Simulation summary

PBE predicts that a thin (001)-oriented layer of iron (roughly 10 Å in thickness, outermost Fe sites occupied by Co) has a theoretical energy band gap of 0.00 eV. PBEsol gives a two-dimensional structure of Pb2SeS (remark: doubtful: the cell and its end members may not have kept one structure) an E_mix (reference: PbSe and PbS sheets of the same type) of 9.753 meV/atom. PET-OMAD-S (machine-learned potential) predicts that NiAs-type vanadium phosphide has a V/N of 12.9 Å^3/atom. As measured, VP (P63/mmc) has a volume of 13.62 Å³/atom (diffraction). PET-OMAD-S (machine-learned potential) gives the (10-10) 2H-zinc selenide surface (film 10.3 angstroms in thickness) a γ_surf of 0.35 J/m^2. In experiments on ZnSe (F-43m), the surface energy is 0.6 J/m² ((110) face, fracture energy, fracture experiments). r2SCAN predicts that CoCu3 [C2/c, no. 15] has a magnetic moment per atom of 0.45 μ_B/atom. MACE-MPA-0 (machine-learned potential) predicts that As incorporated on the S sublattice (As(S)) (site 1 of 4) in NbW2MoS8 [P-6m2, no. 187] (sublattice concentration 1/24) (remark: doubtful: it includes the strain energy of another functional's geometry) has a substitution energy E_sub of 1.47 eV. MACE-MPA-0 (machine-learned potential) predicts that the neutral Sc vacancy (V(Sc)) (site 2 of 2) in Sc3AlN4 [P4/mmm, no. 123] (32-atom cell, μi = μi(pure element)) has an energy of formation of 8.29 eV. PBEsol predicts that LaBiAl2O6 [R3, no. 146] has a direction-averaged hole mass mh (harmonic mean) of 2.078 m₀ and a mixing energy relative to BiAlO3 and LaAlO3 in the R3c structure of 3.990 meV/atom.